crystal, space group, system, theory, remark, top optical phonon [cm-1], measured
B20 NiSi, P2_13, "+2.4% strain along [111], no Poisson relaxation", PET-OMat-S (machine-learned potential), without LO-TO splitting, 355, "NiSi (Pnma): highest zone-centre phonon = 398 cm⁻¹ (film, Raman scattering at room temperature)"
Pb5SSe3Te, I4mm, "-2.25% strain along [001], no Poisson relaxation", GFN1-xTB (tight binding), without LO-TO splitting, 273, -